ZrMo2O8 (space group Pmn21), +1% uniaxial strain along [001] by DD-RSH-CAM → calculated lowest direct band-gap energy E_dir 6.577 eV
CsIO3 (space group Pmn21) by PBEsol+D3(BJ) → calculated electronic band gap 1.62 eV; vs measured: CsIO3 (R3m): band gap 4.2 eV (powder)
CdCu (space group P4/mmm) by r²SCAN → average DOS within approximately ±0.2 eV of the Fermi level 0.245 states/eV per atom, average vF 14.29 10⁵ m/s
Cu10InSn (space group C2/m), ε_biax = -0.8% in the (010) plane by GGA-PBEsol → average DOS within approximately ±0.4 eV of the Fermi level 0.283 states/eV per atom, strain energy 1.107 meV/atom, mean in-plane normal stress in the tension-positive convention -1.517 GPa
Ru3RhSn8 (space group P422), ε_biax = +2% in the (100) plane by AM05 → average DOS within approximately ±0.4 eV of the Fermi level 0.579 states/eV per atom
AlAu (space group P-3m1), 2 + 2 superlattice by WC → atomic volume 16.8 A^3/atom
PbGe2Si3N8 (space group R-3m) by vdW-DF3-opt1 → CBM effective mass 0.30 m₀
CsRbK2Zn2O4 (space group Amm2) by LDA (remark: doubtful) → orientationally averaged effective hole mass (harmonic average) 1.388 m₀
VPd (space group P4/mmm) by r²SCAN → E_f -0.19 eV per atom
Pd6GeSi2 (space group P-62m) by OFR2 → E_f -0.60 eV per atom
CuAgIn2Se2Te2 (space group P1), [010]–[100] shear strain: +2.25% by BEEF-vdW → strain energy 1.013 meV/atom, tangential stress 0.465 GPa
AsP3O4F4 (space group P1) by r²SCAN+D3(BJ) → min. optical phonon freq. at Γ (imag. as negative) 56.97 cm^-1